Calculated properties

Fe3Be2Si3 (P4/mmm, no. 123) | PBEsol | B0: 226 GPa
AgZnInF6 (R3, no. 146) | r2SCAN+rVV10 | vertical energy gap from the conduction band edge to the next band up: 4.39 eV | minimum splitting between the top two valence bands near the VBM: 0.01 eV | hole effective mass in the lightest direction: 6.64 mₑ | abs(Ev↑ − Ev↓): 0.00 eV | VB1–VB2 splitting at the VBM: 0.07 eV
K3SbTe3 (P2_13, no. 198), temperature: 600, bands: hse06, doping: 21 | Boltzmann transport with scattering in proportion to the density of states (r2SCAN's bands fitted to HSE06's, without spin-orbit coupling) | Seebeck coefficient at 600 K and an electron concentration of 10²¹ cm⁻³ with a scattering rate proportional to the density of states: -248 μV/K | Seebeck coefficient at 600 K and a hole concentration of 10²¹ cm⁻³ with a scattering rate proportional to the density of states: 182 μV/K
Hf2CN (I41/amd) | r2SCAN | volumetric mass density: 13.21 g/cm3 | E_hull (compound itself excluded from the hull): -13 meV/atom | atomisation energy per atom: 7.90 eV per atom | total density of states (TDOS) at EF: 0.20 per eV per atom
ScSb (scandium antimonide) (F-43m, no. 216) | r2SCAN+rVV10 | mean atomic volume: 35.3 Å³ per atom; vs measured: ScSb (Fm-3m): volume 25.14 Å³/atom (diffraction)
NaBiSe2 (R-3m, no. 166) | r2SCAN | volumetric mass density: 6.02 g/cm3 | E_hull (compound itself excluded from the hull): -74 meV/atom | atomisation energy per atom: 2.96 eV per atom; vs measured: NaBiSe2 (NaCl type, disordered cations, Fm-3m): density 6.4 g/cm³ (powder, pycnometer)
KBa3Hf2Nb2O12 (R-3m, no. 166) | G0W0@r2SCAN | band narrowing at EF from r2SCAN to G0W0: 6 % | r2SCAN+G0W0 occupied QP bandwidth: 0.40 eV | quasiparticle residue ZF at the Fermi surface in G₀W₀ starting from r2SCAN: 0.56
BeCP2 (I-42d), (114) surface | r2SCAN+rVV10 | surface energy: 1.44 J m⁻²
Au2SbAsTe2 (P2_1/c, no. 14), temperature: 600, bands: hse06, doping: 19 | Boltzmann transport at a constant relaxation time (r2SCAN's bands fitted to HSE06's, with spin-orbit coupling) | Seebeck coefficient at 600 K and a hole concentration of 10¹⁹ cm⁻³ in the constant relaxation time approximation: 437 μV/K | hole conductivity effective mass at 600 K and a carrier concentration of 10¹⁹ cm⁻³: 0.52 mₑ | p-type complexity factor Nv*K* at 600 K and p = 10¹⁹ cm⁻³: 5.2 | p-type power factor maximised over carrier concentration at 600 K for a 10 fs scattering time: 35.5 μW/(cm K²) | maximum p-type power factor along the best axis at 600 K (τ = 10 fs): 58.9 μW/(cm K²) | best-to-worst-axis S²σ ratio at 600 K, at the hole concentration that maximizes the best-axis S²σ: 3.0
Co5Ga8 (I4_1/a, no. 88), double counting: fixed, bands: r2scan, kelvin: 600 | r2SCAN+DMFT at 600 K with a fixed double counting | relative resistivity variation (assumed scattering rate 1/τ → 0.1/τ): 84 %
CuSbTe2 (copper antimony ditelluride) (Pnma, no. 62) | HSE06 | theoretical energy band gap: 0.77 eV
Mg3MoN4 (I-42m, no. 121) | HSE06 | mean atomic volume: 12.8 Å³ per atom
orthorhombic beryllium silicon nitride (Pna2_1, no. 33) | r2SCAN | lattice thermal conductivity along the most conductive direction at 300 K (BTE, r2SCAN): 152.57 W m⁻¹ K⁻¹
Zn3Si2P4Te (C2, no. 5) | HSE06, on the structure from r2SCANh | ε∞ (HSE06): 8.99
AgScS2 (R3m, no. 160) | r2SCAN+rVV10 | mean atomic volume: 20.6 Å³ per atom
Li2AgIn2AlTe6 (I-42d, no. 122) | Meep, on r2SCAN with the gap of HSE06 | wire-grid extinction ratio (ER) at λ = 248 nm: 51.7 dB | TM transmittance of the wire-grid polarizer at 248 nm: 41 %